HSE06 hybrid DFT gives rhombohedral Nb2LiO4H (R-3m, no. 166) a calculated band gap of 2.18 eV. Measurements on RbF (Fm-3m) find a volume of 22.43 Å³/atom (diffraction). r2SCAN meta-GGA gives cubic rubidium fluoride (F-43m, no. 216) a volume of 29.9 Å³ per atom. HSE06 hybrid DFT predicts that tetragonal Zn2GeSe4 (P-42m, no. 111) has a calculated least direct gap of 1.69 eV. r2SCAN meta-GGA gives tetragonal TiNb2O3 (titanium niobium oxide) (P4/mmm, no. 123) a density of 6.47 g/cm³, an energy above competing phases of 20 meV/atom, a cohesive energy of 6.75 eV/atom and a states at Fermi level of 0.20 per eV per atom. r2SCAN meta-GGA gives monoclinic Sc4Se4S (C2/m, no. 12) a density of 4.51 g/cm³, an energy above competing phases of 14 meV/atom, a cohesive energy of 5.23 eV/atom and a states at Fermi level of 0.38 per eV per atom. DFT (PBEsol) gives tetragonal Rh3BeH (rhodium beryllium hydride) (P4/mmm, no. 123) a calculated band gap of 0.00 eV. r2SCAN meta-GGA predicts that hexagonal Sc3O6B (P63/m, no. 176) has a calculated least direct gap of 5.22 eV. r2SCAN, for the best-conducting or the mean polarisation predicts that cubic Li2InGa intermetallic (F-43m, no. 216) has an energy of the lowest plasmon for the best-conducting or the mean polarisation of 12.41 eV. HSE06 hybrid DFT predicts that rhombohedral LiTl2ScCl6 (lithium thallium scandium chloride) (R-3, no. 148) has a calculated band gap of 4.93 eV. r2SCAN meta-GGA gives cubic GaSn7 intermetallic (P-43m, no. 215) a net magnetic moment of 0.00 μB per atom. r2SCAN+rVV10 gives KTlTe3 (C2/c) an energy above competing phases of 10 meV/atom. r2SCAN+rVV10 gives monoclinic CdMgSi2As4 (Pc, no. 7) a volume of 23.5 Å³ per atom. r2SCAN+rVV10 gives orthorhombic K3Ag2Cl5 (potassium silver chloride) (Imm2, no. 44) a largest coupling of a longitudinal thickness vibration of 18.8 %, a largest longitudinal piezoelectric stress coefficient of 0.83 C/m² and a hydrostatic piezoelectric coefficient of 16.2 pC/N. As measured, KVO3 (Pbcm) has a volume of 15.87 Å³/atom (diffraction). r2SCAN meta-GGA gives orthorhombic potassium metavanadate (Amm2, no. 38) a volume of 14.0 Å³ per atom. r2SCAN+rVV10 predicts that BaAu2(SO4)4 (C2/m) has a net magnetic moment of 0.00 μB per atom. DD-r2SCANH with spin-orbit coupling predicts that rhombohedral TaLi2SbO6 (R3, no. 146) has an excess of the least direct gap over the band gap by DD-r2SCANH of 0.41 eV.